Ag3Cu2NiSn2 (Amm2) ((010) biaxial strain, ε = -2.25%) was studied in RPBE, where its calculated electronic band gap equals 0.00 eV.
magnesium germanium nitride (P3m1) (applied [1-100]–[0001] shear of +6.75%) was studied in DFT (PBEsol) (remark: without LO-TO splitting), where its highest-frequency Γ mode without LO–TO splitting equals 816 1/cm.
Within PET-MAD-S 1.6+D3(BJ) (machine-learned potential), YScSi2O7 (C2) (applied [010]–[100] shear of +3.6%) is found to have an elastic strain energy of 2.942 meV per atom and a σ_shear of 2.157 GPa.
In2GaAlS6 (P-6m2) was studied in DFT-LDA (remark: doubtful: it includes the strain energy of another functional's geometry), where its ΔHf equals -0.73 eV/atom.
Cr5Se8 (P-3m1) (under 2 GPa) was studied in r2SCAN+rVV10, where its average DOS within approximately ±0.4 eV of the Fermi level equals 0.307 states/eV per atom, its spin polarization around the Fermi energy equals 83.36 % and its largest atomic spin magnetic moment equals 3.142 Bohr magnetons.
orthorhombic CrVO4 (Cmcm) (-0.5% uniaxial strain along [001]) was studied in PW91, where its magnetization M equals 0.50 μB per atom.
Within PET-OMAD-S+D3(BJ) (machine-learned potential), rock salt cadmium sulphide (initially in the B1 phase) is found to have a ΔE relative to the ZB phase of 19.40 meV per atom.
A sheet of Bi2BrICl4 (+1.5% biaxial strain in its plane) was studied in RPBE, where its me* equals 0.79 mₑ.
Within DFT (PBEsol), AuSn8Sb (C222) is found to have a mean atomic volume of 26.7 Å^3/atom.
Within DFT-LDA, a 2D slab of Sn2ZrTe4Se2 (remark: doubtful) is found to have a WF of 5.57 eV.
potassium hexafluorocobaltate(III) (Fm-3m) ((001) biaxial strain, ε = +4.5%) was studied in DFT (PBE), where its largest atomic spin magnetic moment equals 3.116 Bohr magnetons.
TiMoRu2 (P4/mmm) (uniaxial ε_[001] = +3%, ε⊥ = 0) was studied in DFT (PBE) (remark: doubtful), where its elastic strain energy equals 12.05 meV per atom.
Cu2CdSiO4 (P-3m1) was studied in MACE-MPA-0 (machine-learned potential), where its GH equals 30.52 GPa, its VRH-averaged elastic modulus E equals 84.05 GPa, its C11 equals 121.7 GPa, its C12 equals 75.06 GPa, its C13 equals 108.9 GPa and its C33 equals 340.1 GPa.
BeS2 (Cccm) ((001) biaxial strain, ε = +1.5%) was studied in PET-OMat-S (machine-learned potential), where its elastic strain energy equals 3.456 meV per atom and its ⟨σ∥⟩ (tension positive) equals 1.655 GPa.
A 2D slab of SnMgO2 was studied in DFT (PBEsol) (remark: doubtful), where its ionization energy equals 3.82 eV.
ZrPtSi (F-43m) was studied in GW (G₀W₀@PBE), where its calculated direct gap Eg,dir equals 2.533 eV.
Within DFT (PBEsol), CaMgMn2Bi4 (Pmm2) is found to have a magnetization M of 0.00 μB per atom.
Within SevenNet-0 (machine-learned potential), niobium(V) oxide (Pmm2) ((010) biaxial strain, ε = +0.5%) is found to have a mean atomic volume of 13.1 Å^3/atom. As measured, unstrained Nb2O5 (C2/c) has a volume of 11.91 Å³/atom (diffraction).
Within PBE+rVV10L, PbSiN2 (P3m1) ((0001) in-plane biaxial strain of +1%, no out-of-plane cell relaxation) (remark: doubtful) is found to have a me* of 0.59 mₑ.
BaPbHf2O6 (Pmm2) (under uniaxial strain of +1.6% in the [001] direction) was studied in SCAN, where its me* equals 0.97 mₑ.
NaCl-type sodium bromide ((001) biaxial strain, ε = +4.5%) was studied in PET-OMat-S (machine-learned potential) (remark: without LO-TO splitting), where its highest-frequency Γ mode without LO–TO splitting equals 148 1/cm. As measured, NaBr (Fm-3m) has a highest zone-centre phonon of 135 cm⁻¹ (film, far-infrared transmission).
Within PBE0@PBE, Sn2BiTaO6 (R-3) (cell parameters taken from Pb2BiTaO6) is found to have a calculated electronic band gap of 3.79 eV.
Y3CuAg2Mg3 (Amm2) was studied in PET-OMAD-S (machine-learned potential), where its ΔHf equals -0.08 eV/atom.
HfZrSi2O8 (Pmm2) (cell parameters taken from HfZrTi2O8) was studied in DFT (PBEsol), where its calculated electronic band gap equals 1.13 eV.